Formula & Space group & Theory & Remark & Result & experiment \\
\hline
orthorhombic PbSiN$_{2}$ & Pna2$_{1}$, No. 33 & DFT-r2SCAN & - & ε$_{∞}$ (r2SCAN) 7.94 & - \\
La2AgIn & Fm-3m & DFT-r2SCAN & - & formation energy from the elements -0.45 eV per atom & - \\
triclinic CaY$_{5}$CoI$_{10}$ & P1, No. 1 & r2SCAN+U+rVV10 & - & volume 36.5 Å3/atom & - \\
NaScSi2O6 & C2/c & DFT-r2SCAN & - & volume 11.4 Å3/atom & volume 11.38 Å³/atom (diffraction) \\
BaAlH2 & R-3m & DFT-r2SCAN & - & calculated direct gap E$_{g}$^dir 1.29 eV & - \\
tetragonal SrIn$_{4}$ & I4/mmm, No. 139 & DFT-PBE & - & formation energy from the elements -0.28 eV per atom & - \\
rhombohedral Sc$_{3}$Ir$_{9}$B$_{4}$ & R$\bar{3}$m, No. 166 & DFT-PBE & - & volume 14.1 Å3/atom & - \\
hexagonal Y$_{3}$CHSe$_{2}$ & P6$_{3}$/mmc, No. 194 & DFT-r2SCAN & - & formation energy from the elements -1.51 eV per atom & - \\
cubic Rb$_{2}$HgNiCl$_{6}$ & Fm$\bar{3}$m, No. 225 & r2SCAN+rVV10 & - & calculated density 4.22 g/cm^3; energy relative to competing phases 40 meV/atom; atomisation energy per atom 3.04 eV per atom & - \\
LiPd2F6 & P42nm & DFT-r2SCAN & - & magnetic moment per atom 0.00 μB/atom & - \\
rhombohedral K$_{2}$B$_{2}$S$_{3}$O$_{13}$ & R32, No. 155 & DFT-r2SCAN & - & volume 14.5 Å3/atom & - \\
monoclinic Sr$_{7}$Ti$_{2}$O$_{11}$ & C2/m, No. 12 & a learned potential, on a structure that the potential relaxed and DFT didn't & - & mean atomic volume of the structure optimised with a machine-learned potential and not with DFT 14.68 Å3/atom; ΔE$_{f}$ with both energy and relaxation from an ML potential instead of DFT -3.258 eV per atom; energy relative to competing phases from a machine-learning potential, on a geometry optimized with the potential but not with DFT 37 meV/atom & - \\
tetragonal Ba$_{4}$Hf$_{3}$O$_{10}$ & I4/mmm, No. 139 & DFT-PBE & - & calculated density 7.71 g/cm^3; energy relative to competing phases 0 meV/atom; atomisation energy per atom 6.65 eV per atom & - \\
tetragonal CsNiO$_{2}$ & I$\bar{4}$2d, No. 122 & PBE+U & - & formation energy from the elements -1.02 eV per atom & - \\
Sm3Tl5 & Cmcm & DFT-r2SCAN & 4f moments left out & magnetic moment per atom 0.00 μB/atom & - \\
trigonal LuAgSe$_{2}$ & P$\bar{3}$m1, No. 164 & DFT-r2SCAN & - & volume 23.2 Å3/atom & - \\
orthorhombic Ti$_{2}$WAl & Cmcm, No. 63 & DFT-r2SCAN & - & calculated band gap E$_{g}$ 0.00 eV & - \\
tetragonal BaSrScSbO$_{6}$ & I$\bar{4}$, No. 82 & DFT-HSE06 & - & calculated band gap E$_{g}$ 5.62 eV & - \\
hexagonal ScAuSi & P$\bar{6}$2m, No. 189 & DFT-r2SCAN & - & modulus of rigidity 66 GPa; Young's modulus of elasticity 169 GPa & - \\
rhombohedral MoBr$_{3}$ & R$\bar{3}$c, No. 167 & r2SCAN+rVV10 & - & calculated band gap E$_{g}$ 1.24 eV & - \\
B2 FeCo & Pm$\bar{3}$m, No. 221 & DFT-r2SCAN & - & largest atomic magnetic moment 3.09 μ_B; spontaneous magnetization 2.46 T; magnitude of the spin polarisation P at the Fermi energy 18 %; energy change from FM to the most stable non-FM ordering 338.8 meV per magnetic atom & ordered moment 2.8 μB (for Fe, ordered alloy, approximate, neutron diffraction and magnetization), saturation magnetisation 2.433 T (wairauite) \\
rhombohedral LaRh$_{3}$InSe$_{2}$ & R$\bar{3}$m, No. 166 & the learned potential PET-MAD, at its own relaxed structure and not DFT's & - & equilibrium volume predicted by a machine-learned interatomic potential 19.94 Å3/atom; formation energy E$_{f}$ from a purely MLIP-based relaxation -0.949 eV per atom; MLIP hull distance at the MLIP-optimized geometry 103 meV/atom & - \\
Cu3GeO5 & P-1 & DFT-r2SCAN & - & largest atomic magnetic moment 0.62 μ_B; spontaneous magnetization 0.12 T; magnitude of the spin polarisation P at the Fermi energy 100 % & - \\
orthorhombic N$_{3}$S$_{4}$Cl & Fmm2, No. 42 & rev-vdW-DF2 & - & magnetic moment per atom 0.00 μB/atom & - \\